We ran GW (G0W0@PBE) on boron nitride in Fmm2, no. 42 (+1.2% [100] uniaxial strain) and found that its calculated lowest direct band-gap energy E_dir is 6.187 eV. Experiment gives BN (hexagonal (h-BN), P63/mmc) a smallest direct gap of 6.4 eV (film, 300 K, photocurrent spectroscopy).
We ran HSE06@PBE on 2H-WSSe in P6₃mc, no. 186 and found that its calculated bandgap is 1.24 eV. Measurements on WSSe (P3m1) find an optical gap of 1.84 eV (film, 1 layer, photoluminescence band centre).
When Ga₂Al₃As₄Bi in R3m, no. 160 is calculated with GFN1-xTB (tight binding), the V/N is 25.1 Å³/atom.
When Al₂AsN in P-4m2, no. 115 is calculated with r2SCAN, the V/N is 15.6 Å³/atom.
We ran PET-OMAD-S (machine-learned potential) on LiCo₆P₄ in P-6m2, no. 187 (+3% (10-10) biaxial strain) and found that its V/N is 11.2 Å³/atom.
When Co₃Ni₂Si₁₀ in Immm, no. 71 is calculated with SevenNet-l3i5 (machine-learned potential), the bulk elastic modulus is 177 GPa.
We ran PBE on La₂Mn₂O₃Se₂ in I4/mmm, no. 139 (AFM, alternating (101) planes) and found that its max. atomic spin moment m_s is 4.143 Bohr magnetons and its total energy relative to the ferromagnetically initialized calculation is -259.0 meV per Mn atom. In experiments on La2Mn2O3Se2 (tetragonal layered, I4/mmm), the ordered moment is 4.5 μB (for Mn, neutron powder diffraction).
When Y₂NClI₂ in P-4m2, no. 115 is calculated with PBEsol (remark: doubtful), the average electron effective mass is 0.42 m_0.
We ran Stillinger-Weber (force field) on ordered ZnS₀.₅Te₀.₅ in R3m, no. 160 (remark: without LO-TO splitting) and found that its ω_max(Γ) is 419 cm^-1.
We ran PBE on SnGeSi10 in Cm (-3.6% biaxial strain in the (010) plane) and found that its a-axis length is 19.80 Å, its unit cell dimension b is 4.034 Å, its c-axis lattice parameter is 6.592 Å, its density ρ is 3.159 g cm⁻³, its average nearest-neighbor distance is 2.329 Å and its minimum first-shell distance around Sn is 2.497 Å.
We ran PBE+U on Rb₄Cr₂O₅ in Cm, no. 8 and found that its max. atomic spin moment m_s is 2.780 Bohr magnetons.
We ran PBE+D3(BJ) on WMo2S6 in P3m1 (-1% uniaxial strain along [11-20]) and found that its V/N is 17.1 Å³/atom.
We ran LDA (VWN) on ordered Sc₀.₅In₀.₂₅Al₀.₂₅N in R-3m, no. 166 and found that its average electron effective mass is 0.52 m_0.
We ran PBE+D3 on wurtzite zinc oxide (under uniaxial strain of +1.5% in the [11-20] direction, other dimensions fixed) (remark: without LO-TO splitting) and found that its ω_max(Γ) is 511 cm^-1. Experimentally, unstrained ZnO (P63mc) has a highest zone-centre phonon of 551.7 cm⁻¹ (single crystal, 10 K, inelastic neutron scattering).
We ran PBEsol on Ta3NbNi8 in P3m1 and found that its ΔH_f is -0.25 eV/atom.
We ran r2SCAN on ordered Ga₀.₅Al₀.₅Sb in P-4m2, no. 115 and found that its calculated bandgap is 0.74 eV.